DFT results

Calculations on TiZrHfBa<sub>3</sub>O<sub>9</sub> in #156 (biaxial ε<sub>∥</sub> = -1%, (0001) plane) with M06-SX yield a calculated band gap of 4.72 eV.
With B3LYP, we obtain for Ga<sub>5</sub>P<sub>3</sub>As<sub>2</sub> in #8 (P = 2 GPa) a calculated band gap of 2.58 eV. As measured, GaAs0.4P0.6 (alloy, F-43m) at ambient pressure has a band gap of 2.1 eV (300 K).
With hybrid DFT (HSE06), we obtain for CuAuLi<sub>2</sub>Te<sub>2</sub> in #187 a calculated band gap of 0.00 eV.
Calculations on GaIn<sub>2</sub>PSb<sub>2</sub> in #156 with PBE0-1/3+SOC yield a calculated band gap of 0.92 eV.